{"compound": "SrCeN2", "space_group": "No. 47", "method": "HSE06 hybrid DFT", "computed bandgap [eV]": 1.0}
{"compound": "TlAgCdSe2", "space_group": "No. 26", "method": "HSE06 hybrid DFT", "computed bandgap [eV]": 1.5}
{"compound": "NaRh2O3(OH)", "space_group": "No. 11", "method": "HSE06 hybrid DFT", "computed bandgap [eV]": 3.2}
{"compound": "Lu2ScTe3", "space_group": "No. 148", "method": "r2SCAN meta-GGA", "computed bandgap [eV]": 0.0}
{"compound": "LiSrP7", "space_group": "No. 198", "method": "r2SCANh", "computed bandgap [eV]": 3.3}
{"compound": "RbBaBi", "space_group": "No. 194", "method": "HSE06 hybrid DFT", "computed bandgap [eV]": 0.5}
{"compound": "BiCuSCl2", "space_group": "No. 63", "method": "HSEsol", "computed bandgap [eV]": 1.7, "measured": "optical gap 1.25 eV (at an unstated temperature, by diffuse reflectance, on a polycrystalline sample)"}
{"compound": "AgRhRuBr6", "space_group": "No. 43", "method": "r2SCAN+rVV10", "computed bandgap [eV]": 0.7}